compound & space group & case & theory & remark & result & experiment \\
\hline
CoNi$_{3}$Al$_{4}$ & Im-3m & -0.5% isotropic strain within the (001) plane & MEAM (force field) & - & average volume per atom 12 Å³/atom & - \\
MnFe2Ni & P4/mmm & -2% uniaxial strain along [001] & MEAM (force field) & - & average volume per atom 12 Å³/atom & - \\
Al$_{6}$N$_{5}$P & P3m1 & - & LDA & - & average DOS within approximately ±0.4 eV of the Fermi level 0.083 states/eV per atom & - \\
Ba$_{2}$SnTiO$_{6}$ & Amm2 & - & rigid-ion Morse (force field) & doubtful & average volume per atom 13 Å³/atom & - \\
Ta$_{2}$Ru$_{2}$IrCo$_{3}$ & C2/m & -1.5% isotropic strain within the (001) plane & PBEsol & - & average DOS within approximately ±0.2 eV of the Fermi level 0.954 states/eV per atom; E$_{strain}$ 12.47 meV per atom; average in-plane stress (tensile positive) -10.33 GPa & - \\
shandite-type Ni3Sn2S2 & R-3m & - & r2SCAN & - & average volume per atom 16 Å³/atom & volume 16.19 Å³/atom (diffraction) \\
TaMoMn$_{4}$ & P6$_{3}$/mmc & - & PBE & - & unit-cell parameter a 4.762 Å; c lattice constant 15.59 Å & - \\
Sn$_{3}$Ge$_{2}$ & P4/mbm & +0.5% [110] uniaxial strain & r2SCAN & - & unit-cell parameter a 7.977 Å; c lattice constant 3.772 Å; D$_{calc}$ 6.939 g cm⁻³; mean nearest-neighbour distance 3.004 Å; shortest Ge–X distance (X in the first shell) 2.992 Å; average lateral strain -0.209 % & - \\
wurtzite LiI & - & -0.75% isotropic strain within the (0001) plane & PBEsol & - & perpendicular strain ε$_{⊥}$ along the (0001) normal 0.769 % & - \\
LuNiGe$_{3}$ & Cmmm & - & PBE & - & heat of formation -0.5 eV per atom & - \\
4H-Ge & - & +3% isotropic strain within the (0001) plane & GFN1-xTB (tight binding) & - & average volume per atom 25 Å³/atom & unstrained Ge (Fd-3m): volume 22.64 Å³/atom (298 K, diffraction) \\
BaCrSb2 & I4/mmm & at 4 GPa & CHGNet 0.3.0 (machine-learned potential) & - & average volume per atom 27 Å³/atom & - \\